Computed values

When MgGa2S4 in R-3m is calculated with HSE06+D3, the calculated E_gap is 2.41 eV.
We ran r2SCAN on orthorhombic C₄Na₅S₂ in Cmcm (ISPIN = 1) and found that its calculated E_gap is 0.00 eV.
We ran r²SCAN+rVV10 on Te3Se3 in R-3 and found that its calculated E_gap is 1.02 eV. When Se0.5Te0.5 (alloy, P3121) is measured, the optical gap is 0.75 eV (approximate, nominal composition, optical absorption).
When monoclinic B₃LuO₆ in Cc is calculated with G0W0 with spin-orbit coupling, the calculated E_gap is 8.21 eV.
When trigonal GeTe₅Zn₄ in P3m1 is calculated with HSE06, the calculated E_gap is 1.61 eV.
We ran r2SCAN on orthorhombic Ba₃Ti₂O₇ (barium titanium oxide) in Fmm2 and found that its calculated E_gap is 2.76 eV.
When KGaTe2 in I4/mcm is calculated with DD-RSH-CAM with spin-orbit coupling, the calculated E_gap is 1.56 eV.
When orthorhombic CaDyLuN₆Ta₂W in C222₁ is calculated with HSE06 (remark: 4f levels left out), the calculated E_gap is 0.76 eV.
When GaPO4 in I-4 is calculated with DD-r²SCANH with spin-orbit coupling, the calculated E_gap is 9.59 eV. As measured, GaPO4 (P3121) has a band gap of 7.1 eV.
We ran r2SCAN on orthorhombic GeO₅Y₂ in Pnma and found that its calculated E_gap is 4.29 eV.
We ran HSE06 on GaSbTe in Pnma and found that its calculated E_gap is 1.71 eV.
When monoclinic O₄SbY in C2/c is calculated with HSE06, the calculated E_gap is 4.13 eV.